{"formula": "mercuric molybdate", "sg": "C2/c", "xc": "HISS", "calculated band gap [eV]": 4.5}
{"formula": "ZrOSe", "sg": "P4/nmm", "xc": "GGA-PBEsol", "shear modulus (Hill average) [GPa]": 86.06, "Young's modulus (Hill average) [GPa]": 219.0, "elastic constant C11 [GPa]": 260.7, "elastic constant C12 [GPa]": 136.7, "elastic constant C13 [GPa]": 104.1}
{"formula": "rhombohedral potassium metaniobate", "case": "sheared by +3% between the [112̄0] and [11̄00] axes", "measured": "unstrained KNbO3 (R3m): highest zone-centre phonon = 600 cm⁻¹ (A1(TO) frequency)", "xc": "r2SCAN+D3(BJ)-ATM", "remark": "without LO-TO splitting", "highest zone-center phonon [cm-1]": 592}
{"formula": "PbCs₂BrI₃", "sg": "Immm", "case": "+1.6% (001) biaxial strain", "xc": "HSE", "calculated band gap [eV]": 2.6}
{"formula": "K3NaN4Cl2", "sg": "Cm", "xc": "HSE", "formation energy [eV/atom]": -0.7}
{"formula": "lutetium orthoniobate", "sg": "C2/m", "xc": "HSE", "calculated smallest direct gap [eV]": 5.346}
{"formula": "TiHf₂CN₂", "sg": "I4/mmm", "case": "at the lattice parameters of Hf₂ZrCN₂", "xc": "r²SCAN", "resistivity from phonons at 300 K (in the basal plane) [μΩ cm]": 18.63, "resistivity from phonons at 300 K (along c) [μΩ cm]": 51.37, "electron-phonon coupling constant λ": 0.595, "electrons' mean free path at 300 K [nm]": 4.743}
{"formula": "InIrZrMg", "sg": "F4̄3m", "case": "+3% (001) biaxial strain", "xc": "HSE", "calculated smallest direct gap [eV]": 1.838, "energy relative to the unstrained cell [meV/atom]": 12.27, "mean in-plane stress, positive in tension [GPa]": 3.870}
{"formula": "Al₂GaP₃", "sg": "P3m1", "xc": "LDA", "volume [Å³/atom]": 20}
{"formula": "Rh₂ScSi₂", "sg": "I4/mmm", "xc": "GGA-PBEsol", "density of states within about 0.2 eV of the Fermi level [states/eV per atom]": 0.419, "shear modulus (Hill average) [GPa]": 86.17, "Young's modulus (Hill average) [GPa]": 222.6, "elastic constant C11 [GPa]": 280.2, "elastic constant C12 [GPa]": 142.5, "elastic constant C13 [GPa]": 110.8}
{"formula": "ilmenite-type zinc tin trioxide", "sg": "R3̄", "case": "+3% (0001) biaxial strain", "xc": "GGA-PBEsol", "energy relative to the unstrained cell [meV/atom]": 21.55, "mean in-plane stress, positive in tension [GPa]": 9.822}
{"formula": "NiCo₄Sc₅", "sg": "P4/mmm", "case": "uniaxial [100] strain of +0.8%", "xc": "HSE", "remark": "doubtful: the cells may be in different spin or electronic states, so their differences needn't come from the stated change", "density of states within about 0.2 eV of the Fermi level [states/eV per atom]": 0.350, "spin polarisation near the Fermi level [%]": 8.12, "largest spin moment on one atom [μB]": 1.498, "energy relative to the unstrained cell [meV/atom]": 1.675}
{"formula": "In₃ScY₂Se₆", "sg": "C2/m", "xc": "r²SCAN", "calculated band gap [eV]": 0.8}
{"formula": "RuK₂O₂F", "sg": "P3̄m1", "xc": "r²SCAN", "density of states within about 0.2 eV of the Fermi level [states/eV per atom]": 0.452, "spin polarisation near the Fermi level [%]": -97.19, "largest spin moment on one atom [μB]": 0.667}
{"formula": "Ca2In2S5", "sg": "P-3m1", "case": "-0.8% biaxial strain in the (0001) plane", "xc": "vdW-DF2", "energy relative to the unstrained cell [meV/atom]": 0.996, "mean in-plane stress, positive in tension [GPa]": -0.695}
{"formula": "ordered In₀.₅Ga₀.₅S", "sg": "R3m", "xc": "SevenNet-l3i5+D3(BJ) (machine-learned potential)", "remark": "without LO-TO splitting", "highest zone-center phonon [cm-1]": 310}
{"formula": "ordered HgS₀.₂₅Se₀.₂₅Te₀.₅", "sg": "R3m", "case": "at the lattice parameters of Cd₄SSeTe₂", "xc": "AM05", "density of states within about 0.2 eV of the Fermi level [states/eV per atom]": 0.060}
{"formula": "Ag2VPO6", "sg": "C2/m", "case": "at 6 GPa", "xc": "r²SCAN", "longest distance from P to its first shell of neighbours [Å]": 1.539, "change in volume [%]": -6.813}
{"formula": "NbTiGe", "sg": "P4/nmm", "xc": "r²SCAN", "density [g/cm³]": 7.228, "mean distance to the nearest neighbour [Å]": 2.647, "lattice constant a [Å]": 3.648, "lattice constant c [Å]": 7.367, "shortest distance from Nb to another atom [Å]": 2.694}
{"formula": "TaAlPb₂O₆", "sg": "Fm3̄m", "xc": "GAM", "mean electronic relative permittivity": 6.138, "long-wavelength refractive index (mean over directions)": 2.478, "birefringence (extraordinary less ordinary index)": 0.000}
{"formula": "barium bismuth oxyborate", "sg": "C2/m", "xc": "LDA", "electron effective mass [m_e]": 0.79}
{"formula": "ZnMg₂O₃", "sg": "P6̄m2", "case": "+2% biaxial strain in (0001), no Poisson relaxation", "xc": "GGA-PBEsol", "calculated band gap [eV]": 1.7}
{"formula": "Sc₂O₂Te", "sg": "P3̄m1", "xc": "r²SCAN", "formation energy [eV/atom]": -3.0}
{"formula": "CoTaO3", "sg": "R-3", "case": "on the lattice of CoVO3", "xc": "BLYP", "calculated band gap [eV]": 0.0}